1. hexagonal LiH (lithium hydride) in #194: r²SCAN ρ 0.81 g/cm^3, E_compound − E_competing phases 53 meV per atom, cohesive energy (E_coh) 2.37 eV per atom [expt.: LiH (Fm-3m): cohesive energy = 112.5 kcal/mol (298 K); LiH (fcc, Fm-3m): density = 0.775 g/cm³]
2. cubic HfTc2Al intermetallic in #225: PBEsol logarithmic average phonon frequency ω_log 13.9 meV, London magnetic penetration depth of the defect-free crystal 47 nm, clean-limit coherence length 47 nm, superconducting gap anisotropy on the Fermi surface 35 %, electron–phonon coupling constant times mean square phonon energy 223 meV²
3. monoclinic K2TeCl6 (potassium hexachlorotellurate(IV)) in #14: r²SCAN+rVV10 volume 28 Å³/atom [expt.: K2TeCl6 (Fm-3m): volume = 28.96 Å³/atom (diffraction)]
4. orthorhombic silver bismuth tin sulfide (AgBiSnS3) in #26: r²SCAN magnetic moment 0.0 μB/atom
5. hexagonal Na2MgPb intermetallic in #194, wavelength: 250, thickness: 10: PBEsol (remark: only rough, in a semimetal) second-largest principal plasma energy ħω_p as a fraction of the largest 1
6. V-phase Sc2AlSi2: PBEsol, Reuss's bound at 300 K PBEsol Reuss bulk modulus K_R at 300 K 103.2 GPa
7. alpha-ZrNCl in Pmmn: r²SCAN+D4 (remark: or more) maximum directional electron effective mass 50 m₀, highest hole effective mass in any crystal direction 50 m₀
8. CsNbWO6 in Imma: HSE06, of the electrons alone, at long wavelengths birefringence Δn 0.013, refractive index 2.179
9. PdPtI8 in Pmmm: rev-vdW-DF2 ρ 6.54 g/cm^3, E_compound − E_competing phases 37 meV per atom, density of states at the Fermi level 0.47 per eV per atom
10. triclinic (HF)3(NO2F) in #1: rev-vdW-DF2 E_f -1.2 eV per atom
11. Sn2TeBr2 in P-3m1: r²SCAN+rVV10 (remark: without LO-TO splitting) maximum zone-center phonon frequency (no LO-TO splitting) 153 1/cm
12. tetragonal V2GaAl5 intermetallic in #115: r²SCAN, from the Fermi surface average plasma frequency 1.10 eV